Simulation summary

Crystal & Symmetry & Functional & Result & expt. \\
\hline
BaAlSi5O2N7 & #1 & HSE06 & calculated min. direct gap 5.76 eV; calculated band-gap energy (incl. SOC) 5.28 eV; ρ_calc 3.69 g/cm^3; decomposition energy ΔE_d (compound minus competing phases) -7 meV per atom & - \\
NaCd2InTe4 & I-4 & HSE06 & calculated min. direct gap 1.59 eV & - \\
Y2Te3 & Fddd & HSE06 & calculated min. direct gap 1.22 eV; calculated band-gap energy (incl. SOC) 0.89 eV & - \\
Hf3ZrO8 & #121 & HSE06 & calculated min. direct gap 6.19 eV; calculated band-gap energy (incl. SOC) 6.16 eV & - \\
B4C & #8 & HSE06 & calculated min. direct gap 4.14 eV; ρ_calc 2.56 g/cm^3; decomposition energy ΔE_d (compound minus competing phases) -66 meV per atom & B4C (R-3m): density = 2.51 g/cm³ (over 99% pure); B4C (icosahedral, R-3m): band gap = 2.0 eV \\
Cu2SiSe2S & Cmc21 & B3LYP & calculated min. direct gap 2.22 eV; calculated band-gap energy (incl. SOC) 1.96 eV; ρ_calc 4.56 g/cm^3; decomposition energy ΔE_d (compound minus competing phases) 26 meV per atom & - \\
rock-salt BaO & Fm-3m & HSE06 & calculated min. direct gap 3.27 eV & smallest direct gap = 3.98 eV (NaCl type, single crystal, 2 K, direct gap at X point) \\
LaAg3S3 & R-3 & HSE06 & calculated min. direct gap 2.25 eV & - \\
CuMg2GaSe4 & I-42m & HSE06 & calculated min. direct gap 2.22 eV & - \\
Li3AlH6 & R-3 & HSE06 & calculated min. direct gap 4.91 eV; ρ_calc 1.04 g/cm^3; decomposition energy ΔE_d (compound minus competing phases) -14 meV per atom & density = 1.02 g/cm³ \\
MgCd2Te3 & #9 & HSE06 & calculated min. direct gap 2.13 eV & - \\
Al2TeS2 & #109 & HSE06 & calculated min. direct gap 3.63 eV & - \\
half-Heusler YNiSb & - & HSE06 & calculated min. direct gap 1.54 eV & - \\
Ca2HgZnS4 & I-42m & HSE06 & calculated min. direct gap 2.67 eV; ρ_calc 3.69 g/cm^3; decomposition energy ΔE_d (compound minus competing phases) 187 meV per atom & - \\
scheelite SrWO4 & I41/a & r2SCANh & calculated min. direct gap 5.90 eV; calculated band-gap energy (incl. SOC) 5.86 eV; ρ_calc 6.36 g/cm^3; decomposition energy ΔE_d (compound minus competing phases) -123 meV per atom & density = 6.372 g/cm³ (tetragonal, X-ray) \\
3R-CuRhO2 & - & HSE06 & calculated min. direct gap 3.01 eV; calculated band-gap energy (incl. SOC) 2.27 eV & optical gap = 1.9 eV (roughly, at an unstated temperature, by diffuse reflectance, on a powder) \\
Rb2GeTeO6 & #146 & HSE06 & calculated min. direct gap 4.79 eV & - \\
BaCu2SnS4 & P3121 & r2SCAN0 & calculated min. direct gap 2.77 eV; ρ_calc 4.58 g/cm^3; decomposition energy ΔE_d (compound minus competing phases) -42 meV per atom & band gap = 1.96 eV (powder, 295 K, diffuse reflectance); BaCu2SnS4 (trigonal, P31): density = 4.582 g/cm³ (calculated from X-ray cell) \\
SrMg2P2 & P-3m1 & HSE06 & calculated min. direct gap 2.99 eV & - \\
Sr2O(CN2) & #166 & HSE06 & calculated min. direct gap 5.05 eV & - \\
Ge(SeO3)2 & #14 & HSE06+D3 & calculated min. direct gap 6.03 eV; ρ_calc 4.42 g/cm^3; decomposition energy ΔE_d (compound minus competing phases) -40 meV per atom & band gap = 5.27 eV (powder, optical diffuse reflectance), density = 4.336 g/cm³ (α, monoclinic, single crystal, X-ray density from lattice parameters) \\
CdZn3O4 & #156 & HSE06 & calculated min. direct gap 1.75 eV; ρ_calc 5.97 g/cm^3; decomposition energy ΔE_d (compound minus competing phases) 42 meV per atom & CdZn3O4 (alloy, P63mc): band gap = 2.46 eV (film, near-band-edge luminescence) \\
MgCdTe2 & #122 & HSE06 & calculated min. direct gap 2.38 eV & - \\
InAsSe & Cmc21 & HSE06 & calculated min. direct gap 1.71 eV & - \\